First-principles data

SeCl4 in C2/c, no. 15 was studied in PBEsol, where its mean atomic volume equals 30 Å³ per atom. In the lab, SeCl4 (C2/c) shows a volume of 27.18 Å³/atom (diffraction).
Within revPBE, Ca3Al2Si3O12 in Ia-3d, no. 230 is found to have a mean atomic volume of 11 Å³ per atom. As measured, it has a volume of 10.37 Å³/atom (100 K, diffraction).
C15 GdAl2 was studied in BEEF-vdW, where its mean atomic volume equals 21 Å³ per atom.
PbB4O7 in Pmn2_1, no. 31 was studied in optB86b-vdW, where its mean atomic volume equals 9 Å³ per atom. When it is measured, the volume is 8.58 Å³/atom (293 K, diffraction).
Lu in P63/mmc was studied in PBE+D3, where its mean atomic volume equals 28 Å³ per atom. Experiment gives Lu (P63/mmc) a volume of 29.69 Å³/atom (diffraction).
Sc5Ga3 in P6_3/mcm, no. 193 was studied in HSEsol, where its mean atomic volume equals 21 Å³ per atom.
CeNiC2 in Amm2, no. 38 was studied in r2SCANh, where its mean atomic volume equals 13 Å³ per atom.
Within r2SCAN+rVV10, orthorhombic YFeO3 is found to have a mean atomic volume of 11 Å³ per atom. As measured, YFeO3 (Pnma) has a volume of 11.19 Å³/atom (diffraction).
Within PET-OMat (a learned potential that was trained on PBE), at its own relaxed structure and not DFT's, ErAu2 in I4/mmm, no. 139 is found to have a mean atomic volume of 21 Å³ per atom. As measured, ErAu2 (I4/mmm) has a volume of 19.94 Å³/atom (diffraction).
rock-salt LiCl in Fm-3m was studied in MS2, where its mean atomic volume equals 16 Å³ per atom. In experiments on it, the volume is 17.00 Å³/atom (diffraction).
monoclinic Li2ZrO3 was studied in PBE, where its mean atomic volume equals 10 Å³ per atom.
Within BLYP, sulvanite Cu3NbS4 is found to have a mean atomic volume of 23 Å³ per atom. Measurements on it find a volume of 20.80 Å³/atom (294 K, diffraction).
V6O13 in C2/m was studied in PBE+U, where its mean atomic volume equals 12 Å³ per atom. Experimentally, V6O13 (C2/m) has a volume of 11.49 Å³/atom (diffraction).
Within vdW-DF3-opt2, α-BeSO4 is found to have a mean atomic volume of 11 Å³ per atom. Experiment gives it a volume of 11.59 Å³/atom (diffraction).
Within OFR2, Tl2CeP2S7 in P2_1/c, no. 14 is found to have a mean atomic volume of 26 Å³ per atom. In the lab, it shows a volume of 25.06 Å³/atom (175 K, diffraction).
Within vdW-DF-cx, cubic Laves phase HoIr2 is found to have a mean atomic volume of 17 Å³ per atom. In the lab, it shows a volume of 17.51 Å³/atom (diffraction).